InAlSb2 in P-4m2 by PBE => Hill shear modulus 24.09 GPa, VRH-averaged elastic modulus E 60.94 GPa, second-order elastic constant C11 80.18 GPa, second-order elastic constant C12 18.08 GPa, second-order elastic constant C13 31.82 GPa
fcc Ni by PET-OMat-S (machine-learned potential) => Hill shear modulus 93.11 GPa, VRH-averaged elastic modulus E 242.9 GPa, second-order elastic constant C11 283.6 GPa, second-order elastic constant C12 168.2 GPa, second-order elastic constant C44 128.4 GPa; vs lab value: shear modulus 75.8 GPa (293 K), Young's modulus 207 GPa (bulk), C11 246.5 GPa (fcc), C12 154.9 GPa (fcc, 298 K), C44 124.7 GPa (single crystal, 293 K, adiabatic)
Hf₂Ti₂S₇Se in Cm by PET-MAD-S 1.6 (machine-learned potential) => Hill shear modulus 29.64 GPa, VRH-averaged elastic modulus E 73.54 GPa, ν_VRH 0.240, longitudinal acoustic velocity (polycrystalline average) 4.237 km s⁻¹, polycrystalline transverse sound velocity 2.477 km s⁻¹, Debye temperature (elastic) 293.4 K
YCl in P3̄m1 by rVV10 (remark: doubtful: the cell is unstable against strain in DFT) => Hill shear modulus 8.45 GPa, VRH-averaged elastic modulus E 23.19 GPa, second-order elastic constant C11 55.60 GPa, second-order elastic constant C12 36.55 GPa, second-order elastic constant C13 13.50 GPa, second-order elastic constant C33 44.19 GPa
LaYP₂ in P4/mmm by PET-MAD-S 1.6 (machine-learned potential) => Hill shear modulus 53.89 GPa, VRH-averaged elastic modulus E 131.3 GPa, second-order elastic constant C11 143.2 GPa, second-order elastic constant C12 66.94 GPa, second-order elastic constant C13 21.75 GPa, second-order elastic constant C33 190.8 GPa
CdHgS₂ in P3m1 by PET-OMat-S (machine-learned potential) => Hill shear modulus 16.41 GPa, VRH-averaged elastic modulus E 44.48 GPa, second-order elastic constant C11 74.09 GPa, second-order elastic constant C12 43.38 GPa, second-order elastic constant C13 35.49 GPa, second-order elastic constant C33 85.22 GPa
ilmenite-type MgGeO₃ in R3̄ by PBEsol => Hill shear modulus 98.73 GPa, VRH-averaged elastic modulus E 249.5 GPa, second-order elastic constant C11 354.4 GPa, second-order elastic constant C12 137.2 GPa, second-order elastic constant C13 82.56 GPa
CaZnO₂ in R3̄m by rigid-ion Morse (force field) => Hill shear modulus 65.21 GPa, VRH-averaged elastic modulus E 169.6 GPa, second-order elastic constant C11 203.5 GPa, second-order elastic constant C12 113.5 GPa, second-order elastic constant C13 95.78 GPa, second-order elastic constant C33 262.2 GPa
Ni₄O₅ in Cmcm by MACE-MPA-0 (machine-learned potential) => Hill shear modulus 75.57 GPa, VRH-averaged elastic modulus E 201.0 GPa
Cd₃HgZnTe₅ in Cm by MACE-MPA-0 (machine-learned potential) => Hill shear modulus 13.71 GPa, VRH-averaged elastic modulus E 36.48 GPa, ν_VRH 0.331, longitudinal acoustic velocity (polycrystalline average) 3.047 km s⁻¹, polycrystalline transverse sound velocity 1.532 km s⁻¹, Debye temperature (elastic) 155.9 K
Al₃BSb₂As₂ in Pmm2 by SevenNet-0 (machine-learned potential) => Hill shear modulus 25.85 GPa, VRH-averaged elastic modulus E 68.76 GPa
Mn₂FeCo in Pmm2 by MACE-MPA-0 (machine-learned potential) => Hill shear modulus 100.7 GPa, VRH-averaged elastic modulus E 259.8 GPa, ν_VRH 0.289, longitudinal acoustic velocity (polycrystalline average) 6.211 km s⁻¹, polycrystalline transverse sound velocity 3.381 km s⁻¹, Debye temperature (elastic) 511.4 K
VNbC₂ in Imma by PET-OMAD-S (machine-learned potential) => Hill shear modulus 155.0 GPa, VRH-averaged elastic modulus E 393.6 GPa, Γ-point frequency of the computational cell's topmost phonon branch 776.7 cm^-1, energy relative to the R3̄m ordering 17.46 meV atom⁻¹, ν_VRH 0.270, longitudinal acoustic velocity (polycrystalline average) 8.382 km s⁻¹
rock-salt NaCl in Fm-3m by PBE => Hill shear modulus 14.27 GPa, VRH-averaged elastic modulus E 35.65 GPa, second-order elastic constant C11 47.26 GPa, second-order elastic constant C12 11.87 GPa, second-order elastic constant C44 12.36 GPa; vs lab value: shear modulus 14.8 GPa, Young's modulus 40 GPa (polycrystal, hot forged), C11 48.7 GPa (single crystal, 300 K), C12 12.4 GPa (cubic, single crystal), C44 12.6 GPa (rocksalt, single crystal, adiabatic)
CaCd₂As₂ in P3̄m1, on the lattice of CaCd2P2 by PET-MAD-S 1.6 (machine-learned potential) => Hill shear modulus 34.09 GPa, VRH-averaged elastic modulus E 88.00 GPa, second-order elastic constant C11 125.5 GPa, second-order elastic constant C12 54.12 GPa, second-order elastic constant C13 42.98 GPa, second-order elastic constant C33 104.8 GPa
Si in Ia3̄ by PBE => Hill shear modulus 60.32 GPa, VRH-averaged elastic modulus E 145.4 GPa, total energy with respect to the C2/m structure 89.23 meV atom⁻¹, Vickers hardness HV from an empirical formula 9.108 GPa, longitudinal acoustic velocity (polycrystalline average) 8.033 km s⁻¹, polycrystalline transverse sound velocity 4.893 km s⁻¹; vs lab value: Si (Fd-3m): shear modulus 66.6 GPa (isotropic aggregate from single-crystal elastic constants), longitudinal speed of sound 9101 m/s, transverse speed of sound 5.84 km/s (approximate); Si (cubic, Fd-3m): Knoop hardness 1150 kgf/mm² (298 K); Si (diamond, Fd-3m): Young's modulus 169 GPa (298 K, in the (111) plane)
zinc-blende SnC in F4̄3m by PBE => Hill shear modulus 87.25 GPa, VRH-averaged elastic modulus E 208.8 GPa, second-order elastic constant C11 192.3 GPa, second-order elastic constant C12 76.14 GPa, second-order elastic constant C44 114.6 GPa
YSc4N5 in R-3m by PBE => Hill shear modulus 142.8 GPa, VRH-averaged elastic modulus E 341.8 GPa, second-order elastic constant C11 379.8 GPa, second-order elastic constant C12 95.40 GPa, second-order elastic constant C13 85.92 GPa, second-order elastic constant C33 396.6 GPa
V₄N in Pm3̄m by SevenNet-0 (machine-learned potential) => Hill shear modulus 60.23 GPa, VRH-averaged elastic modulus E 170.1 GPa, second-order elastic constant C11 433.6 GPa, second-order elastic constant C12 267.4 GPa, second-order elastic constant C44 48.45 GPa
Ge₂BiSbTe₅ in P1, P1 order with 56% unlike pairs by MACE-MPA-0 (machine-learned potential) => Hill shear modulus 12.28 GPa, VRH-averaged elastic modulus E 30.60 GPa, Γ-point frequency of the computational cell's topmost phonon branch 163.7 cm^-1, energy relative to the Cm ordering -0.449 meV atom⁻¹
RhAl in Pm3̄m, on the lattice of NiAl by MACE-MPA-0 (machine-learned potential) => Hill shear modulus 167.5 GPa, VRH-averaged elastic modulus E 431.9 GPa, second-order elastic constant C11 548.4 GPa, second-order elastic constant C12 238.4 GPa, second-order elastic constant C44 176.3 GPa, ν_VRH 0.289
In₄TeSeS₂ in P3m1 by LDA => Hill shear modulus 18.56 GPa, VRH-averaged elastic modulus E 47.51 GPa, second-order elastic constant C11 70.86 GPa, second-order elastic constant C12 26.36 GPa, second-order elastic constant C13 22.09 GPa, second-order elastic constant C33 48.38 GPa
BiSb3SeTe5 in Imm2 by PET-OMAD-S (machine-learned potential) => Hill shear modulus 10.50 GPa, VRH-averaged elastic modulus E 29.31 GPa
InAsO₄ in Cmmm by MACE-MPA-0 (machine-learned potential) => Hill shear modulus 82.72 GPa, VRH-averaged elastic modulus E 213.4 GPa, ν_VRH 0.290, longitudinal acoustic velocity (polycrystalline average) 6.775 km s⁻¹, polycrystalline transverse sound velocity 3.686 km s⁻¹, Debye temperature (elastic) 541.8 K
In4PAs2Sb in Pmm2 by PBEsol (remark: doubtful) => Hill shear modulus 25.77 GPa, VRH-averaged elastic modulus E 66.68 GPa, ν_VRH 0.294, Vickers hardness HV from an empirical formula 3.891 GPa, longitudinal acoustic velocity (polycrystalline average) 4.021 km s⁻¹, polycrystalline transverse sound velocity 2.173 km s⁻¹
Ga3AlSb4 in P-4m2 by r2SCAN => Hill shear modulus 34.19 GPa, VRH-averaged elastic modulus E 84.75 GPa, second-order elastic constant C11 105.6 GPa, second-order elastic constant C12 19.03 GPa, second-order elastic constant C13 38.06 GPa
Ga₂AlAs₂Sb in I4̄m2 by PET-MAD-S 1.6 (machine-learned potential) => Hill shear modulus 37.60 GPa, VRH-averaged elastic modulus E 93.81 GPa, second-order elastic constant C11 118.5 GPa, second-order elastic constant C12 23.27 GPa, second-order elastic constant C13 44.72 GPa, second-order elastic constant C33 94.88 GPa
NbP in I4₁md by PBE => Hill shear modulus 106.6 GPa, VRH-averaged elastic modulus E 268.9 GPa, second-order elastic constant C11 322.5 GPa, second-order elastic constant C12 148.7 GPa, second-order elastic constant C13 124.5 GPa, second-order elastic constant C33 266.2 GPa; vs lab value: C11 350 GPa (tetragonal non-centrosymmetric, single crystal, 77 K, ultrasound pulse-echo), C33 280 GPa (tetragonal, 1.8 K, ultrasound pulse-echo with density)
antiperovskite Rb3AuO in Pm-3m by PBEsol => Hill shear modulus 10.33 GPa, VRH-averaged elastic modulus E 26.12 GPa, second-order elastic constant C11 40.79 GPa, second-order elastic constant C12 7.29 GPa, second-order elastic constant C44 7.40 GPa, ν_VRH 0.264
Rb₂Na₂PBr in P4mm by PBE => Hill shear modulus 7.26 GPa, VRH-averaged elastic modulus E 18.64 GPa, second-order elastic constant C11 32.18 GPa, second-order elastic constant C12 1.95 GPa, second-order elastic constant C13 10.60 GPa
In2NP in Pmc21 by PBE => Hill shear modulus 36.88 GPa, VRH-averaged elastic modulus E 96.23 GPa, ν_VRH 0.305, Vickers hardness HV from an empirical formula 5.569 GPa, longitudinal acoustic velocity (polycrystalline average) 4.889 km s⁻¹, polycrystalline transverse sound velocity 2.591 km s⁻¹
InGaN₂ in P4/mmm by PBEsol => Hill shear modulus 115.0 GPa, VRH-averaged elastic modulus E 287.9 GPa, second-order elastic constant C11 367.6 GPa, second-order elastic constant C12 69.72 GPa, second-order elastic constant C13 140.1 GPa, second-order elastic constant C33 303.2 GPa